[PBE+D4] defect stannite ZnIn2Se4: formation energy per atom = -0.57 eV atom⁻¹
[PBEsol+D3(BJ)] wurtzite InP (P6_3mc, no. 186): volume = 25.1 Å³ per atom [lab value: InP (F-43m): volume = 25.03 Å³/atom (diffraction)]
[PET-OMat-S+D3(BJ) (machine-learned potential)] Sb2STe2 (C2/m, no. 12), +0.75% shear strain between [010] and [100]: elastic strain energy = 0.118 meV per atom, shear stress = 0.171 GPa
[PET-OMAD-S (machine-learned potential)] TaNb2AsO10 (Pm, no. 6), -2% uniaxial strain along [010]: elastic strain energy = 3.459 meV per atom, σ (uniaxial, tension positive) = -4.126 GPa
[rev-vdW-DF2] InGa2N3 (R3, no. 146), -2.4% biaxial strain in the (0001) plane: calculated lowest direct band-gap energy E_dir = 0.634 eV
[PBEsol] layered LiNiO2 (R-3m, no. 166): magnetization M = 0.25 Bohr magnetons per atom
[PET-MAD-S 1.6 (machine-learned potential)] MnP-type WP: volume = 14.5 Å³ per atom [lab value: volume = 14.39 Å³/atom (diffraction)]
[PBEsol] Nb2WCrN4 (Amm2): density of electronic states g(E) within roughly 0.4 eV on either side of the Fermi level = 0.397 states/eV per atom, DOS spin polarization near E_F = 42.85 %, maximum site-projected spin moment = 1.334 μB, energy difference ΔE with respect to the Fmm2 ordered configuration = 4.495 meV per atom